According to PET-OMAD-S (machine-learned potential), hexagonal WTiN2 (P-6m2, no. 187) (P = 4 GPa) has a V/N of 9.5 Å³ per atom.
According to PBEsol, PbCdSe2 (P4/mmm) has a V/N of 25.4 Å³ per atom.
According to MACE-MPA-0 (machine-learned potential), LiAuO (Fddd) (-1.5% uniaxial strain along [100]) has a V/N of 13.2 Å³ per atom.
According to PET-MAD-S 1.6 (machine-learned potential), SnSi5Ge6 (C2) (+2% biaxial strain in the (010) plane) has a V/N of 22.9 Å³ per atom.
According to GFN1-xTB (tight binding), monoclinic Mo3TaS5Se3 (Pm, no. 6) (under uniaxial strain of -0.75% in the [001] direction) has a V/N of 18.0 Å³ per atom.
According to LDA, In2PAs (P-4m2) (+2.25% biaxial strain in the (001) plane) has a V/N of 26.7 Å³ per atom.
According to PBEsol, BaPbZr2O6 (Pmm2) (-1% biaxial strain in the (001) plane) has a V/N of 14.4 Å³ per atom.
According to MACE-MPA-0 (machine-learned potential), orthorhombic V2KO5 (Pmmn, no. 59) has a V/N of 15.9 Å³ per atom.
At the GFN1-xTB (tight binding) level, orthorhombic ScB5P6 (Amm2, no. 38) shows a V/N of 15.4 Å³ per atom.
At the PET-OMat-S (machine-learned potential) level, LiPbTiH6 (F-43m) (-2% biaxial strain in the (001) plane) shows a V/N of 11.4 Å³ per atom.
At the revPBE level, TiMo (Cmmm) shows a V/N of 16.3 Å³ per atom.
According to PBEsol, tetragonal VCaSi (P4/nmm, no. 129) has a V/N of 19.8 Å³ per atom.
When unstrained MnCs2S2 (Ibam) is measured, the volume is 33.54 Å³/atom (diffraction). At the PET-OMat-S+D3(BJ) (machine-learned potential) level, orthorhombic MnCs2S2 (Ibam, no. 72) (under uniaxial strain of +2% in the [001] direction) shows a V/N of 32.7 Å³ per atom.
At the PBEsol level, CsTlBrF2 (Imm2) shows a V/N of 26.2 Å³ per atom.
According to MACE-MPA-0 (machine-learned potential), rhombohedral In2NAs (R3m, no. 160) (+1.6% (0001) biaxial strain) has a V/N of 22.8 Å³ per atom.
When unstrained ZnTe (F-43m) is measured, the volume is 28.22 Å³/atom (diffraction). At the Stillinger-Weber (force field) level, hexagonal ZnTe (P6_3mc, no. 186) (under uniaxial strain of -1% in the [0001] direction) shows a V/N of 28.3 Å³ per atom.
At the GFN1-xTB (tight binding) level, monoclinic Ga4ZnCdO8 (C2/m, no. 12) (-1% (001) biaxial strain) shows a V/N of 11.3 Å³ per atom.
At the GFN1-xTB (tight binding) level, rhombohedral ordered Sn0.125Ge0.875 (R3m, no. 160) shows a V/N of 25.3 Å³ per atom.
At the optB86b-vdW level, cubic ordered Cd0.75Hg0.25Se (P-43m, no. 215) shows a V/N of 29.2 Å³ per atom.
According to r2SCAN, trigonal ordered Sc0.5Al0.5N (P3m1, no. 156) has a V/N of 12.3 Å³ per atom.
According to PBE, orthorhombic MoNb5N6 (Amm2, no. 38) (under uniaxial strain of +2% in the [010] direction) has a V/N of 10.7 Å³ per atom.
According to PBE, hexagonal Ti2P4S (P-6m2, no. 187) has a V/N of 21.9 Å³ per atom.
According to r2SCAN, Pb2SSe (P4/mmm) (at 1 GPa) has a V/N of 27.6 Å³ per atom.
According to SevenNet-l3i5 (machine-learned potential), tetragonal Ni2Fe3 (P4/mmm, no. 123) has a V/N of 11.4 Å³ per atom.